First-principles data

1. LaCuS2 (space group R-3m): HSE06 calculated electronic band gap 3.32 eV
2. β-Ca₂O₄Si (space group P2₁/c, monoclinic): r2SCAN calculated electronic band gap 5.64 eV
3. AsTa₂ (space group P4/nmm, tetragonal): r2SCAN calculated electronic band gap 0.00 eV
4. Ca₂CuErH₂ (space group P4mm, tetragonal): r2SCAN (remark: 4f levels left out) calculated electronic band gap 0.00 eV
5. Li2BaI4 (space group I422): HSE06 calculated electronic band gap 4.60 eV
6. GeLi₅O₆Rb₃ (space group Cccm, orthorhombic): HSE06 calculated electronic band gap 4.13 eV
7. Ba2ZrTiO6 (space group Fm-3m): r2SCAN calculated electronic band gap 2.81 eV; vs measured: Ba2ZrTiO6 (alloy, Pm-3m): band gap 3.3 eV (diffuse reflectance)
8. YCoSi2 (space group Cmcm): r2SCAN calculated electronic band gap 0.00 eV
9. Rb2HgO2 (space group I4/mmm): HSE06 calculated electronic band gap 3.52 eV
10. AlF₄Tl (space group P4/mmm, tetragonal): HSE06 calculated electronic band gap 5.48 eV
11. AuSiY (space group P6₃/mmc, hexagonal): r2SCAN calculated electronic band gap 0.00 eV
12. Cd₂Cl₆Hg (space group C2/m, monoclinic): HSE06 calculated electronic band gap 3.92 eV
13. orthorhombic LiO₅PTi: DD-r2SCANH calculated electronic band gap 6.49 eV
14. HLiO (space group P4/nmm, tetragonal): HSE06 calculated electronic band gap 6.04 eV
15. BCLi (space group P6₃/mmc, hexagonal): HSE06 calculated electronic band gap 1.60 eV
16. B₆Co₁₁Ni₁₂ (space group Fm3̄m, cubic): r2SCAN calculated electronic band gap 0.00 eV
17. ClLaN (space group C2/m, monoclinic): r2SCAN+rVV10 calculated electronic band gap 0.74 eV
18. Cs2KGaF6 (space group Fm-3m): HSE06 calculated electronic band gap 8.67 eV
19. Ba₂NbO₅Rb (space group I4/mcm, tetragonal): r2SCAN calculated electronic band gap 2.46 eV
20. wurtzite ClLi: DD-RSH-CAM calculated electronic band gap 9.82 eV; vs measured: ClLi (Fm-3m): band gap 9.5 eV (approximate, exciton absorption not clearly separated, optical absorption)
21. Cl₄Cs₃IMg (space group I4/mcm, tetragonal): r2SCAN+rVV10 calculated electronic band gap 4.61 eV
22. F₆HgZn₂ (space group Pnma, orthorhombic): HSE06 calculated electronic band gap 4.26 eV
23. GeSe (space group Pmn2₁, orthorhombic): r2SCAN+D4 calculated electronic band gap 0.83 eV; vs measured: GeSe (Pnma): band gap 1.08 eV (powder, optical reflectance)
24. chalcopyrite As₂SiZn (space group I4̄2d, tetragonal): HSE06 calculated electronic band gap 1.78 eV; vs measured: band gap 1.7 eV (chalcopyrite, 300 K, direct)
25. AgTaO3 (space group R-3c): r2SCAN calculated electronic band gap 2.31 eV
26. chalcopyrite CuInS₂: HSE06 calculated electronic band gap 1.29 eV; vs measured: band gap 1.5 eV (chalcopyrite)
27. Al₂Te₄Zn (space group Pc, monoclinic): HSE06 calculated electronic band gap 2.52 eV
28. γ-CuI: HSE06 calculated electronic band gap 2.72 eV; vs measured: band gap 3.1 eV (approximate value)
29. O₇Sn₂Te (space group P2₁2₁2, orthorhombic): r2SCAN+rVV10 calculated electronic band gap 1.35 eV
30. spinel CdSe₄Y₂: r2SCAN calculated electronic band gap 1.08 eV
31. TlEr₃(C₂O₄)₂(HPO₃)₄·8H₂O (space group P1, triclinic): r2SCAN (remark: 4f levels left out) calculated electronic band gap 3.21 eV
32. MgCl2 (space group R-3m): HSE06+D3 calculated electronic band gap 7.06 eV; vs measured: band gap 9.2 eV